First-principles data

- AgI in Fm-3m: PET-OMAD-S (machine-learned potential) cell volume per atom 26.8 Å³ per atom; vs experiment: AgI (P6mm): volume = 34.45 Å³/atom (diffraction)
- GaAgPd4P in P4/mmm: DFT-HSE06 calculated E_g 0.00 eV
- Ir2VTaO8 in Immm: DFT-r2SCAN (remark: without LO-TO splitting) highest-frequency Γ mode without LO–TO splitting 828 cm⁻¹
- CdRb2Cs2P2 in R-3m: DFT-PBEsol lowest zone-center optical phonon frequency (negative if imaginary) 33.18 cm⁻¹
- Zn2HgMgTe4 in P-4m2: DFT-r2SCAN (remark: without LO-TO splitting) highest-frequency Γ mode without LO–TO splitting 283 cm⁻¹
- ScYNaKSe4 in P2/m: r2SCAN+D3(BJ) calculated E_g 1.88 eV
- NiSi2 in Fm-3m, (110)-plane biaxial strain: +1.5%: DFT-HSE06 calculated E_g 0.00 eV
- BN in Fmm2, under +4.5% shear between [100] and [010]: HISS calculated smallest valence-to-conduction band gap at the same k-point 6.713 eV; vs experiment: BN (hexagonal (layered), P63/mmc): smallest direct gap = 6.42 eV (film, 300 K, photocurrent excitation spectroscopy)